Formula  Symmetry  System  Theory  Remark  Result  experimental value
Ba$_2$RuN$_2$  I4/mmm, #139  neutral barium vacancy defect (Vac$_{\mathrm{Ba}}$), 25-atom cell  HSE06  -  calculated largest gap near E$_F$ 1.233 eV; calculated gap between the highest occupied and lowest unoccupied levels 0.020 eV  -
CuPS$_3$  P4$_2$/mnm, #136  -  HSEsol  -  calculated largest gap near E$_F$ 2.260 eV; calculated gap between the highest occupied and lowest unoccupied levels 2.260 eV  band gap 2.2 eV (298 K, UV-vis diffuse reflectance)
InGaAl4As6  P3m1  -  r2SCAN  -  calculated largest gap near E$_F$ 1.015 eV; calculated gap between the highest occupied and lowest unoccupied levels 1.015 eV  -
silica  C2, #5  vanadium substitutional on silicon (site 4 of 4), 25% V  DSH  doubtful  calculated largest gap near E$_F$ 8.413 eV  undoped SiO2 (amorphous, fused silica): band gap 8.9 eV
Ge6SSeTe4  Pm  -  HSE06  -  calculated largest gap near E$_F$ 0.399 eV; calculated gap between the highest occupied and lowest unoccupied levels 0.399 eV  -
RbMgBiCl$_6$  P312, #149  neutral interstitial argon (Ar$_{\mathrm{i}}$), 27-atom cell  HSE06+SOC  -  calculated largest gap near E$_F$ 3.946 eV; calculated gap between the highest occupied and lowest unoccupied levels 3.946 eV  -
HgZnSeTe  R3m, #160  copper substitutional on mercury (Cu$_{\mathrm{Hg}}$) (next to 3 Se and 1 Te), 1 in 8  HSE06  -  calculated largest gap near E$_F$ 0.666 eV; calculated gap between the highest occupied and lowest unoccupied levels 0.000 eV  -
LiNbO3-type zinc metagermanate  R3c, #161  rhenium substitutional on germanium (Re$_{\mathrm{Ge}}$), 1 in 8  GW (G0W0@r2SCAN)  doubtful  calculated largest gap near E$_F$ 2.105 eV  -
ScAgV$_2$O$_7$  C2, #5  molybdenum substitutional on vanadium (Mo$_{\mathrm{V}}$), 1 in 6  DD-RSH-CAM  doubtful  calculated largest gap near E$_F$ 3.105 eV  -
InAl$_2$As$_3$  Cc, #9  gallium substitutional on indium (Ga$_{\mathrm{In}}$), 1 in 8  HSE06  -  calculated largest gap near E$_F$ 2.003 eV; calculated gap between the highest occupied and lowest unoccupied levels 2.003 eV  -
GdBi$_2$O$_4$Cl  P4/mmm, #123  -  HSE06  -  calculated largest gap near E$_F$ 2.318 eV; calculated gap between the highest occupied and lowest unoccupied levels 2.318 eV; maximum site-projected spin moment 6.841 μB  band gap 2.34 eV (powder, diffuse reflectance)
ScVP2O8  C2/m  neutral O vacancy (site 3 of 3), 36-atom cell  HSE06  -  calculated largest gap near E$_F$ 3.115 eV; calculated gap between the highest occupied and lowest unoccupied levels 3.115 eV; cell spin magnetic moment 6 μB; maximum site-projected spin moment 1.633 μB  -